First-principles data

TiAuIn (F-43m), temperature: 300 by r2SCAN → lattice thermal conductivity in its best direction at 300 K by the Boltzmann equation in r2SCAN 13.18 W/(m K), mean lattice thermal conductivity with one isotope of each element at 300 K by the Boltzmann equation in r2SCAN 13.24 W/(m K), share of the heat-carrying phonons' scattering that is by four-phonon collisions at 300 K by the Boltzmann equation in r2SCAN 7.0 %, free path beyond which half of the heat is carried at 300 K by the Boltzmann equation in r2SCAN 152.1 nm, lattice thermal conductivity along a at 300 K by the Boltzmann equation in r2SCAN 13.18 W/(m K), lattice thermal conductivity along b at 300 K by the Boltzmann equation in r2SCAN 13.18 W/(m K)
Mg2WMoN4 (P-6m2), temperature: 300 by r2SCAN → lattice thermal conductivity in its best direction at 300 K by the Boltzmann equation in r2SCAN 76.51 W/(m K), mean lattice thermal conductivity with one isotope of each element at 300 K by the Boltzmann equation in r2SCAN 66.84 W/(m K), share of the heat-carrying phonons' scattering that is by four-phonon collisions at 300 K by the Boltzmann equation in r2SCAN 2.1 %, free path beyond which half of the heat is carried at 300 K by the Boltzmann equation in r2SCAN 88.6 nm, lattice thermal conductivity along a at 300 K by the Boltzmann equation in r2SCAN 76.51 W/(m K), lattice thermal conductivity along b at 300 K by the Boltzmann equation in r2SCAN 76.51 W/(m K)
AlNbO4 (I41md), temperature: 300 by r2SCAN → lattice thermal conductivity in its best direction at 300 K by the Boltzmann equation in r2SCAN 7.19 W/(m K), mean lattice thermal conductivity with one isotope of each element at 300 K by the Boltzmann equation in r2SCAN 6.64 W/(m K), share of the heat-carrying phonons' scattering that is by four-phonon collisions at 300 K by the Boltzmann equation in r2SCAN 10.2 %, free path beyond which half of the heat is carried at 300 K by the Boltzmann equation in r2SCAN 11.1 nm, lattice thermal conductivity along a at 300 K by the Boltzmann equation in r2SCAN 7.19 W/(m K), lattice thermal conductivity along b at 300 K by the Boltzmann equation in r2SCAN 7.19 W/(m K) [experiment: AlNbO4 (C2/m): thermal conductivity 2 W/(m K) (polycrystal, 90.6% dense, 298 K, laser flash with DSC heat capacity)]
ZnIn2SnN4 (Pmn21), temperature: 300, grain: 20 by r2SCAN+rVV10 → lattice thermal conductivity in its best direction at 300 K by the Boltzmann equation in r2SCAN 49.23 W/(m K), mean lattice thermal conductivity with one isotope of each element at 300 K by the Boltzmann equation in r2SCAN 51.61 W/(m K), share of the heat-carrying phonons' scattering that is by four-phonon collisions at 300 K by the Boltzmann equation in r2SCAN 6.4 %, free path beyond which half of the heat is carried at 300 K by the Boltzmann equation in r2SCAN 205.2 nm, lattice thermal conductivity along a at 300 K by the Boltzmann equation in r2SCAN 46.15 W/(m K), lattice thermal conductivity along b at 300 K by the Boltzmann equation in r2SCAN 46.65 W/(m K)
In7Ir9S24 (C2/m), temperature: 300 by r2SCAN+rVV10 → lattice thermal conductivity in its best direction at 300 K by the Boltzmann equation in r2SCAN 9.74 W/(m K), mean lattice thermal conductivity with one isotope of each element at 300 K by the Boltzmann equation in r2SCAN 8.75 W/(m K), share of the heat-carrying phonons' scattering that is by four-phonon collisions at 300 K by the Boltzmann equation in r2SCAN 4.6 %, free path beyond which half of the heat is carried at 300 K by the Boltzmann equation in r2SCAN 181.1 nm, lattice thermal conductivity along a at 300 K by the Boltzmann equation in r2SCAN 6.95 W/(m K), lattice thermal conductivity along b at 300 K by the Boltzmann equation in r2SCAN 9.55 W/(m K)
ZnAl2SnAs4 (I-4), temperature: 300 by r2SCAN+rVV10 → lattice thermal conductivity in its best direction at 300 K by the Boltzmann equation in r2SCAN 23.01 W/(m K), mean lattice thermal conductivity with one isotope of each element at 300 K by the Boltzmann equation in r2SCAN 23.01 W/(m K), share of the heat-carrying phonons' scattering that is by four-phonon collisions at 300 K by the Boltzmann equation in r2SCAN 10.5 %, free path beyond which half of the heat is carried at 300 K by the Boltzmann equation in r2SCAN 307.2 nm, lattice thermal conductivity along a at 300 K by the Boltzmann equation in r2SCAN 23.01 W/(m K), lattice thermal conductivity along b at 300 K by the Boltzmann equation in r2SCAN 23.01 W/(m K)
AcTaO4 (P21/c), temperature: 300 by r2SCAN → lattice thermal conductivity in its best direction at 300 K by the Boltzmann equation in r2SCAN 1.37 W/(m K), mean lattice thermal conductivity with one isotope of each element at 300 K by the Boltzmann equation in r2SCAN 1.25 W/(m K), share of the heat-carrying phonons' scattering that is by four-phonon collisions at 300 K by the Boltzmann equation in r2SCAN 15.7 %, free path beyond which half of the heat is carried at 300 K by the Boltzmann equation in r2SCAN 7.7 nm, lattice thermal conductivity along a at 300 K by the Boltzmann equation in r2SCAN 1.08 W/(m K), lattice thermal conductivity along b at 300 K by the Boltzmann equation in r2SCAN 1.37 W/(m K)
GaAlO3 (R-3), temperature: 300 by r2SCAN → lattice thermal conductivity in its best direction at 300 K by the Boltzmann equation in r2SCAN 17.59 W/(m K), mean lattice thermal conductivity with one isotope of each element at 300 K by the Boltzmann equation in r2SCAN 16.23 W/(m K), share of the heat-carrying phonons' scattering that is by four-phonon collisions at 300 K by the Boltzmann equation in r2SCAN 3.6 %, free path beyond which half of the heat is carried at 300 K by the Boltzmann equation in r2SCAN 66.7 nm, lattice thermal conductivity along a at 300 K by the Boltzmann equation in r2SCAN 15.37 W/(m K), lattice thermal conductivity along b at 300 K by the Boltzmann equation in r2SCAN 15.37 W/(m K)
ZnGa2GeN4 (Pmn21), temperature: 300, grain: 20 by r2SCAN → lattice thermal conductivity in its best direction at 300 K by the Boltzmann equation in r2SCAN 95.43 W/(m K), mean lattice thermal conductivity with one isotope of each element at 300 K by the Boltzmann equation in r2SCAN 99.88 W/(m K), share of the heat-carrying phonons' scattering that is by four-phonon collisions at 300 K by the Boltzmann equation in r2SCAN 3.5 %, free path beyond which half of the heat is carried at 300 K by the Boltzmann equation in r2SCAN 576.9 nm, lattice thermal conductivity along a at 300 K by the Boltzmann equation in r2SCAN 89.43 W/(m K), lattice thermal conductivity along b at 300 K by the Boltzmann equation in r2SCAN 89.28 W/(m K)
ordered In0.5Ga2.5S4 (Cc), temperature: 300 by r2SCAN+rVV10 → lattice thermal conductivity in its best direction at 300 K by the Boltzmann equation in r2SCAN 0.94 W/(m K), mean lattice thermal conductivity with one isotope of each element at 300 K by the Boltzmann equation in r2SCAN 0.81 W/(m K), share of the heat-carrying phonons' scattering that is by four-phonon collisions at 300 K by the Boltzmann equation in r2SCAN 30.0 %, free path beyond which half of the heat is carried at 300 K by the Boltzmann equation in r2SCAN 13.5 nm, lattice thermal conductivity along a at 300 K by the Boltzmann equation in r2SCAN 0.85 W/(m K), lattice thermal conductivity along b at 300 K by the Boltzmann equation in r2SCAN 0.83 W/(m K)
HfTi2O6 (Pbcn), temperature: 300 by r2SCAN → lattice thermal conductivity in its best direction at 300 K by the Boltzmann equation in r2SCAN 2.85 W/(m K), mean lattice thermal conductivity with one isotope of each element at 300 K by the Boltzmann equation in r2SCAN 2.33 W/(m K), share of the heat-carrying phonons' scattering that is by four-phonon collisions at 300 K by the Boltzmann equation in r2SCAN 10.0 %, free path beyond which half of the heat is carried at 300 K by the Boltzmann equation in r2SCAN 2.5 nm, lattice thermal conductivity along a at 300 K by the Boltzmann equation in r2SCAN 2.15 W/(m K), lattice thermal conductivity along b at 300 K by the Boltzmann equation in r2SCAN 1.91 W/(m K)
stannic selenide (SnSe2) (Fd-3m), temperature: 300 by r2SCAN → lattice thermal conductivity in its best direction at 300 K by the Boltzmann equation in r2SCAN 3.68 W/(m K), mean lattice thermal conductivity with one isotope of each element at 300 K by the Boltzmann equation in r2SCAN 3.75 W/(m K), share of the heat-carrying phonons' scattering that is by four-phonon collisions at 300 K by the Boltzmann equation in r2SCAN 4.0 %, free path beyond which half of the heat is carried at 300 K by the Boltzmann equation in r2SCAN 63.4 nm, lattice thermal conductivity along a at 300 K by the Boltzmann equation in r2SCAN 3.68 W/(m K), lattice thermal conductivity along b at 300 K by the Boltzmann equation in r2SCAN 3.68 W/(m K) [experiment: SnSe2 (P-3m1): thermal conductivity 6.9 W/(m K) (single crystal, in the basal plane, 300 K, laser flash)]
Be3SeS2 (Imm2) by r2SCAN → lattice thermal conductivity in its best direction at 300 K by the Boltzmann equation in r2SCAN 78.28 W/(m K)
Tl2MnTeO6 (P-31c), temperature: 300 by r2SCAN+rVV10 (remark: without scattering by spins) → lattice thermal conductivity in its best direction at 300 K by the Boltzmann equation in r2SCAN 4.01 W/(m K), mean lattice thermal conductivity with one isotope of each element at 300 K by the Boltzmann equation in r2SCAN 2.96 W/(m K), lattice thermal conductivity along a at 300 K by the Boltzmann equation in r2SCAN 4.01 W/(m K), lattice thermal conductivity along b at 300 K by the Boltzmann equation in r2SCAN 4.01 W/(m K), lattice thermal conductivity along c at 300 K by the Boltzmann equation in r2SCAN 0.79 W/(m K)
Zn2AuInTe4 (Pmn21) by r2SCAN → lattice thermal conductivity in its best direction at 300 K by the Boltzmann equation in r2SCAN 1.01 W/(m K)
ZnWN2 (P3m1), temperature: 300 by r2SCAN (remark: without scattering by electrons) → lattice thermal conductivity in its best direction at 300 K by the Boltzmann equation in r2SCAN 28.51 W/(m K), mean lattice thermal conductivity with one isotope of each element at 300 K by the Boltzmann equation in r2SCAN 23.06 W/(m K), lattice thermal conductivity along a at 300 K by the Boltzmann equation in r2SCAN 28.51 W/(m K), lattice thermal conductivity along b at 300 K by the Boltzmann equation in r2SCAN 28.51 W/(m K), lattice thermal conductivity along c at 300 K by the Boltzmann equation in r2SCAN 9.28 W/(m K)